Simulation summary

rhombohedral NiCuAl2 (#160) by EAM (force field) (remark: doubtful: it relaxed to a cell whose proportions differ from the given one's by over 8%) → modulus of rigidity (Hill average) 29.87 GPa, Hill Young's modulus E_H 79.78 GPa, elastic modulus C11 120.4 GPa, elastic modulus C12 57.90 GPa, elastic modulus C13 56.12 GPa, elastic modulus C33 150.0 GPa
orthorhombic NbW3Si8 (#65) by MACE-MPA-0 (machine-learned potential) → modulus of rigidity (Hill average) 185.7 GPa, Hill Young's modulus E_H 457.6 GPa
tetragonal HgCdSeTe (#123) by PET-OMat-S (machine-learned potential) → modulus of rigidity (Hill average) 21.41 GPa, Hill Young's modulus E_H 56.43 GPa, elastic modulus C11 82.23 GPa, elastic modulus C12 44.97 GPa, elastic modulus C13 33.44 GPa, elastic modulus C33 78.68 GPa
Ti2N2O (Cmc21) by SevenNet-0+D3(BJ) (machine-learned potential) → modulus of rigidity (Hill average) 24.52 GPa, Hill Young's modulus E_H 60.69 GPa, Hill-averaged Poisson ratio 0.238, polycrystalline longitudinal sound velocity 4.852 km/s, transverse sound velocity v_t of the polycrystalline aggregate 2.846 km/s, Debye characteristic temperature from elastic data 378.1 K
hexagonal HgZnS2 (#186) by vdW-DF2 → modulus of rigidity (Hill average) 17.26 GPa, Hill Young's modulus E_H 46.28 GPa, elastic modulus C11 68.85 GPa, elastic modulus C12 38.87 GPa, elastic modulus C13 32.66 GPa, elastic modulus C33 92.32 GPa
rhombohedral Au2S3I (#166) by SevenNet-l3i5 (machine-learned potential) → modulus of rigidity (Hill average) 6.75 GPa, Hill Young's modulus E_H 19.08 GPa, elastic modulus C11 44.82 GPa, elastic modulus C12 27.38 GPa, elastic modulus C13 34.04 GPa, elastic modulus C33 61.20 GPa
Co2Ni (P4/nmm) by MACE-MPA-0 (machine-learned potential) → modulus of rigidity (Hill average) 102.0 GPa, Hill Young's modulus E_H 263.2 GPa, Hill-averaged Poisson ratio 0.290, polycrystalline longitudinal sound velocity 6.208 km/s, transverse sound velocity v_t of the polycrystalline aggregate 3.376 km/s, Debye characteristic temperature from elastic data 505.4 K
rhombohedral SbBiSe2Te (#160) by PET-OMAD-S+D3(BJ) (machine-learned potential) → modulus of rigidity (Hill average) 29.94 GPa, Hill Young's modulus E_H 75.83 GPa, elastic modulus C11 91.46 GPa, elastic modulus C12 31.97 GPa, elastic modulus C13 39.99 GPa, elastic modulus C33 80.52 GPa
cubic LaAs (#225), with the lattice vectors of LaSb by PBE → modulus of rigidity (Hill average) 26.38 GPa, Hill Young's modulus E_H 61.23 GPa, elastic modulus C11 60.31 GPa, elastic modulus C12 14.93 GPa, elastic modulus C44 29.18 GPa
Mg2Zn4S3Se3 (P3m1) by PET-MAD-S 1.6 (machine-learned potential) → modulus of rigidity (Hill average) 25.67 GPa, Hill Young's modulus E_H 67.52 GPa, elastic modulus C11 98.20 GPa, elastic modulus C12 44.82 GPa, elastic modulus C13 36.03 GPa, elastic modulus C33 118.2 GPa
monoclinic HgZn3S3Te (#8) by MACE-MPA-0 (machine-learned potential) → modulus of rigidity (Hill average) 19.08 GPa, Hill Young's modulus E_H 50.63 GPa
rhombohedral SnGe2Si2 (#160) by PET-OMat-S (machine-learned potential) → modulus of rigidity (Hill average) 40.24 GPa, Hill Young's modulus E_H 98.58 GPa, elastic modulus C11 117.5 GPa, elastic modulus C12 32.36 GPa, elastic modulus C13 27.47 GPa, elastic modulus C33 127.8 GPa
La2O3 (P-3m1), on the lattice of Gd2O3 by PBE → modulus of rigidity (Hill average) 59.52 GPa, Hill Young's modulus E_H 162.2 GPa, elastic modulus C11 314.2 GPa, elastic modulus C12 222.2 GPa, elastic modulus C13 154.2 GPa
GaAs by PET-OMat-S (machine-learned potential) → modulus of rigidity (Hill average) 38.34 GPa, Hill Young's modulus E_H 94.53 GPa, relative energy vs. the wurtzite polymorph -3.94 meV per atom, Hill-averaged Poisson ratio 0.233, calculated Vickers hardness (empirical relation) 5.789 GPa, polycrystalline longitudinal sound velocity 4.674 km/s; vs experiment: shear modulus = 46.6 GPa, Young's modulus = 117 GPa, Poisson's ratio = 0.244 (isotropic average of measured elastic constants), microindentation hardness = 721 kgf/mm², or 7.07 GPa (zinc blende, 20 g load, PMT-3 microhardness tester), longitudinal speed of sound = 5.24 km/s
rhombohedral NiAgPt2 (#166) by EAM (force field) → modulus of rigidity (Hill average) 54.03 GPa, Hill Young's modulus E_H 148.0 GPa, elastic modulus C11 320.9 GPa, elastic modulus C12 179.8 GPa, elastic modulus C13 130.9 GPa, elastic modulus C33 226.1 GPa
orthorhombic SnO (#62) by rVV10 → modulus of rigidity (Hill average) 11.32 GPa, Hill Young's modulus E_H 28.61 GPa, Hill-averaged Poisson ratio 0.263, polycrystalline longitudinal sound velocity 2.498 km/s, transverse sound velocity v_t of the polycrystalline aggregate 1.416 km/s
rhombohedral LiAgTaNbO6 (#146) by SevenNet-0 (machine-learned potential) → modulus of rigidity (Hill average) 38.39 GPa, Hill Young's modulus E_H 102.3 GPa, elastic modulus C11 162.9 GPa, elastic modulus C12 70.49 GPa, elastic modulus C13 66.98 GPa, elastic modulus C33 179.5 GPa
hexagonal ScGa2AlO6 (#187) by MACE-MPA-0 (machine-learned potential) → modulus of rigidity (Hill average) 56.72 GPa, Hill Young's modulus E_H 153.2 GPa, elastic modulus C11 257.9 GPa, elastic modulus C12 202.3 GPa, elastic modulus C13 83.22 GPa, elastic modulus C33 291.2 GPa
tetragonal Hg3ZnTe4 (#115) by LDA → modulus of rigidity (Hill average) 16.77 GPa, Hill Young's modulus E_H 45.16 GPa, elastic modulus C11 75.18 GPa, elastic modulus C12 29.05 GPa, elastic modulus C13 42.29 GPa, elastic modulus C33 62.44 GPa
trigonal Ge7Si (#156) by r2SCAN → modulus of rigidity (Hill average) 57.57 GPa, Hill Young's modulus E_H 137.5 GPa, elastic modulus C11 159.1 GPa, elastic modulus C12 40.24 GPa, elastic modulus C13 24.77 GPa
monoclinic Zr4Ti3N7 (#12) by MACE-MPA-0 (machine-learned potential) → modulus of rigidity (Hill average) 127.2 GPa, Hill Young's modulus E_H 326.3 GPa
rhombohedral HfTiGe2 (#166) by PET-OMat-S (machine-learned potential) → modulus of rigidity (Hill average) 33.50 GPa, Hill Young's modulus E_H 90.92 GPa, elastic modulus C11 155.1 GPa, elastic modulus C12 70.50 GPa, elastic modulus C13 95.66 GPa, elastic modulus C33 121.1 GPa
cubic RbCdCl3 (#221) by PBE → modulus of rigidity (Hill average) 13.27 GPa, Hill Young's modulus E_H 34.80 GPa, elastic modulus C11 54.56 GPa, elastic modulus C12 18.81 GPa, elastic modulus C44 10.85 GPa
Ba2HfCrO6 (P4/mmm) by SevenNet-l3i5 (machine-learned potential) → modulus of rigidity (Hill average) 80.04 GPa, Hill Young's modulus E_H 204.6 GPa, elastic modulus C11 254.9 GPa, elastic modulus C12 112.3 GPa, elastic modulus C13 101.7 GPa, elastic modulus C33 241.5 GPa
monoclinic Hg3S2Se (#5) by PET-OMAD-S+D3(BJ) (machine-learned potential) → modulus of rigidity (Hill average) 18.55 GPa, Hill Young's modulus E_H 48.27 GPa
tetragonal VFe5Co4 (#123) by PET-OMat-S (machine-learned potential) → modulus of rigidity (Hill average) 73.06 GPa, Hill Young's modulus E_H 192.3 GPa, elastic modulus C11 226.6 GPa, elastic modulus C12 151.6 GPa, elastic modulus C13 144.5 GPa, elastic modulus C33 233.4 GPa
Be4SeS3 (P-43m) by PET-OMat-S (machine-learned potential) → modulus of rigidity (Hill average) 62.08 GPa, Hill Young's modulus E_H 150.8 GPa, elastic modulus C11 148.0 GPa, elastic modulus C12 57.92 GPa, elastic modulus C44 76.94 GPa, Hill-averaged Poisson ratio 0.214
tetragonal PbSnTi2O6 (#123) by MACE-MPA-0 (machine-learned potential) → modulus of rigidity (Hill average) 86.24 GPa, Hill Young's modulus E_H 223.3 GPa, elastic modulus C11 292.2 GPa, elastic modulus C12 125.5 GPa, elastic modulus C13 126.0 GPa, elastic modulus C33 293.0 GPa
Cd3SeTe2 (P3m1) by PET-OMat-S+D3(BJ) (machine-learned potential) → modulus of rigidity (Hill average) 12.62 GPa, Hill Young's modulus E_H 34.43 GPa, elastic modulus C11 63.89 GPa, elastic modulus C12 34.12 GPa, elastic modulus C13 29.25 GPa, elastic modulus C33 68.34 GPa
InGaSe2 (P63mc) by PET-OMAD-S+D3(BJ) (machine-learned potential) → modulus of rigidity (Hill average) 16.23 GPa, Hill Young's modulus E_H 42.20 GPa, elastic modulus C11 75.76 GPa, elastic modulus C12 26.92 GPa, elastic modulus C13 15.13 GPa, elastic modulus C33 57.16 GPa
monoclinic In6Se7 (#11) by PET-MAD-S 1.6 (machine-learned potential) → modulus of rigidity (Hill average) 19.11 GPa, Hill Young's modulus E_H 49.31 GPa, Hill-averaged Poisson ratio 0.291, polycrystalline longitudinal sound velocity 3.274 km/s, transverse sound velocity v_t of the polycrystalline aggregate 1.779 km/s, Debye characteristic temperature from elastic data 198.8 K
orthorhombic TaNbSb2 (#44) by PBEsol (remark: doubtful) → modulus of rigidity (Hill average) 52.37 GPa, Hill Young's modulus E_H 140.0 GPa, Hill-averaged Poisson ratio 0.337, polycrystalline longitudinal sound velocity 4.524 km/s, transverse sound velocity v_t of the polycrystalline aggregate 2.246 km/s, Debye characteristic temperature from elastic data 273.4 K